First-principles data

## pyrite-type germania
AM05+SOC results
theoretical band gap: 0.79 eV
experiment: GeO2 (rutile, P42/mnm): band gap 4.6 eV

## CuAl (P-6m2)
DFT (LDA) results
volume: 12.8 Å³/atom
experiment: CuAl (C2/m): volume 14.03 Å³/atom (diffraction)

## Ge2Si9C (P3m1), +1.6% (0001) biaxial strain
PBE+D3 results
density of states within about 0.4 eV of the Fermi level: 0.080 states/eV per atom
energy relative to the unstrained cell: 6.280 meV/atom
mean in-plane stress, positive in tension: 3.154 GPa

## WMnFe4 (P63mc)
DFT-PBEsol results
magnetic moment: 0.98 μB/atom